Calculated properties

Hg3TaOF5 (space group P1, No. 1) / the Bethe-Salpeter equation (on r2SCAN's bands) / BSE binding energy of the lowest singlet exciton: 0.628 eV / E(first bright exciton) − E(S1): 0.000 meV / energy of the first non-dark singlet exciton relative to the lowest singlet: 0.000 meV / total oscillator strength of the first bright excitonic transition: 6.67 per nm³ / f_osc (first bright exciton, optimal polarization): 20.0 per nm³ / exciton singlet–triplet splitting: 459.7 meV
lithium cadmium phosphide (Li4CdP2) (space group R3m, No. 160) / G0W0 with spin-orbit coupling / computed E_gap: 2.04 eV
NaICl4 (space group C2/m) / DFT (r2SCAN) (remark: without LO-TO splitting) / highest phonon wavenumber at q = 0 (without LO–TO splitting): 284 cm^-1
lithium cadmium vanadate (space group Cmcm, No. 63) / r2SCAN, of the electrons alone, at long wavelengths / refractive index n: 1.954 / n_max − n_min: 0.072
CaPt2Zn2 intermetallic (space group I4/mmm, No. 139) / DFT (PBEsol) / total magnetic moment per atom: 0.00 Bohr magnetons per atom
Zr2TiCu3 (space group R-3m) / DFT (r2SCAN) / mass density: 7.27 g/cm³ / E_compound − E_competing phases: 81 meV atom⁻¹ / E_coh: 4.70 eV/atom / Fermi-level density of states: 0.78 per eV per atom
KSbS2 (space group P21/c) / r2SCAN+rVV10 / computed E_gap: 1.67 eV; vs measured: KSbS2 (C2/c): band gap = 1.67 eV (polycrystal, 300 K, database entry flagged as not calculated)
Sr2AgAu intermetallic (space group Amm2, No. 38), wavelength: 633, thickness: 10 / r2SCAN, for the best-conducting or the mean polarisation / lowest plasmon resonance energy (max-conductivity or avg. polarization): 7.48 eV
AgSbS2 (space group C2/c) / DFT (r2SCAN) / computed minimum direct band gap: 0.84 eV; vs measured: AgSbS2 (miargyrite, monoclinic, Cc): band gap = 1.72 eV (powder, diffuse reflectance spectroscopy)
NiAs-type vanadium phosphide / DFT (r2SCAN) / cell volume per atom: 14.0 Å3/atom; vs measured: volume = 13.62 Å³/atom (diffraction)
rubidium gold fluoride (RbAuF2) (space group R-3m, No. 166) / DFT (r2SCAN) (remark: without LO-TO splitting) / highest phonon wavenumber at q = 0 (without LO–TO splitting): 518 cm^-1
zirconium niobium boride (ZrNb2B2) (space group P4/mbm, No. 127) / DFT (r2SCAN) / total magnetic moment per atom: 0.00 Bohr magnetons per atom
Pb2BrCl3 (space group Pmn2_1, No. 31) / r2SCAN+rVV10 / E_f: -1.37 eV/atom
scandium vanadium boride (ScVB4) (space group P6/mmm, No. 191) / DFT (r2SCAN) / electrical resistivity due to phonon scattering at 300 K in the direction of highest conductivity, calculated with r²SCAN: 8.95 μΩ cm
barium iridium boride (BaIr2B2) (space group I4/mmm, No. 139) / DFT (PBE) / total magnetic moment per atom: 0.00 Bohr magnetons per atom
yttrium gallium iodide (YGaI) (space group P-3m1, No. 164) / r2SCAN+rVV10 / quasi-static Q_LSPR (−ε1/ε2) at 633 nm: 0.00 / power reflection coefficient at 633 nm: 46 %
Lu4Ni2C4N (space group Pmm2, No. 25) / r2SCAN+rVV10 / hyperbolic bandwidth: 0.00 eV / C*: 9 / CIE L*: 72 / CIE a*: 1 / colour coordinate b*: 9 / lowest plasma energy Ep over electric-field directions: 2.01 eV
Pb2OF2 (space group P4_2/nmc, No. 137) / self-consistent phonons (a learned potential corrected by r2SCAN, on DFT's structure as the potential relaxed it when warm) / V(300 K) from SCPH with an ML potential corrected to r²SCAN: 19.68 Å3/atom / vibrational anharmonicity σ at 300 K calculated by SCPH with an r2SCAN-corrected machine-learning force field: 0.34; vs measured: volume = 19.02 Å³/atom (diffraction)
RbNaAsH (space group P3m1, No. 156) / r2SCAN+rVV10 / cell volume per atom: 25.9 Å3/atom
MgCuAl2 (space group Cmcm) / DFT (r2SCAN) / mass density: 3.63 g/cm³ / E_compound − E_competing phases: -27 meV atom⁻¹ / E_coh: 3.39 eV/atom / Fermi-level density of states: 0.27 per eV per atom
lanthanum gallium oxide (La3GaO6) (space group Cmc2_1, No. 36) / DFT (r2SCAN) / mass density: 6.12 g/cm³ / E_compound − E_competing phases: -6 meV atom⁻¹ / E_coh: 6.51 eV/atom
CsHgBO3 (space group P2_13, No. 198) / hybrid DFT (HSE06) / computed E_gap: 1.81 eV
HgPb (space group P4/mmm) / DFT (r2SCAN) / mass density: 12.34 g/cm³ / E_compound − E_competing phases: 41 meV atom⁻¹ / E_coh: 1.60 eV/atom / Fermi-level density of states: 0.46 per eV per atom
thallium zinc telluride (Tl2ZnTe2) (space group Ibam, No. 72) / r2SCAN+rVV10 / static dielectric constant: 24.9